DFT results

In the lab, CsAg5Te3 (P42/mnm) shows a volume of 27.51 Å³/atom (diffraction). With r2SCAN+D4, we obtain for CsAg5Te3 (P4_2/mnm, no. 136) a volume of 27 Å³ per atom.